First-principles data

Ge2N2O in Imm2, orthorhombic, +1.5% uniaxial strain along [010] | PET-MAD-S 1.6 (machine-learned potential) | energy relative to the unstrained cell: 1.582 meV/atom | uniaxial stress, positive in tension: 2.456 GPa
W2Se3Te in Imm2, -1% biaxial strain in the (010) plane | PET-MAD-S 1.6+D3(BJ) (machine-learned potential) | volume: 21.7 Å³ per atom
In2GaAlN4 in Pm, +1% uniaxial strain along [001] | PBEsol | energy relative to the unstrained cell: 0.759 meV/atom | uniaxial stress, positive in tension: 1.989 GPa
FeRuBi2O6 in R3, rhombohedral, -0.8% uniaxial strain along [0001] | r2SCAN | density of states within about 0.2 eV of the Fermi level: 0.357 states/eV per atom | spin polarisation near the Fermi level: -99.98 % | largest spin moment on one atom: 3.935 μB | energy relative to the unstrained cell: 0.288 meV/atom | uniaxial stress, positive in tension: -0.653 GPa
rock-salt lithium chloride, +4.5% biaxial strain in the (110) plane | PBE+D4 | volume: 17.8 Å³ per atom [experiment: unstrained LiCl (Fm-3m): volume = 17.00 Å³/atom (diffraction)]
cinnabar (mercury sulfide) in P3221, trigonal | PBE+D3(BJ) | lattice constant a: 4.165 Å | lattice constant c: 9.510 Å | density: 8.111 g/cm³ | mean distance to the nearest neighbour: 2.410 Å | shortest distance from S to its first shell of neighbours: 2.410 Å | longest distance from S to its first shell of neighbours: 2.410 Å [experiment: a = 4.145, c = 9.496 Å, density = 8.1 g/cm³ (cinnabar)]
MnP-type nickel germanide, -3.6% biaxial strain in the (001) plane | r2SCAN | theoretical band gap: 0.00 eV
Ba4Sb3 in I-43d | SevenNet-0 (machine-learned potential) | bulk modulus: 24 GPa
Cs2LiLuCl6 in Fm-3m, at 1.5 GPa | r²SCAN+SOC | volume: 26.7 Å³ per atom
tantalum digermanide in I4/mmm, tetragonal, +3% uniaxial strain along [100] | rev-vdW-DF2 | volume: 16.9 Å³ per atom [experiment: unstrained TaGe2 (P6222): volume = 15.79 Å³/atom (diffraction)]
NbSTe, sheet | PBEsol | density of states within about 0.2 eV of the Fermi level: 1.131 states/eV per atom
tin monoselenide, sheet, on the lattice of GeSe | PBEsol (remark: without LO-TO splitting) | top optical phonon: 190 cm⁻¹
BiAu2AsO8 in C2, monoclinic | PBEsol+D3(BJ) | theoretical smallest direct gap: 1.187 eV
Cd2Al in I4/mmm, tetragonal | PBEsol (remark: doubtful) | mean distance to the nearest neighbour: 2.716 Å | lattice constant c: 8.180 Å
Cd2CaP2 in P-3m1, trigonal | HSE06 | theoretical smallest direct gap: 1.658 eV [experiment: band gap = 1.58 eV (powder, photoluminescence)]
Na3As-type lithium phosphide, +2% biaxial strain in the (0001) plane | PBEsol | strain normal to the (0001) plane: -0.131 %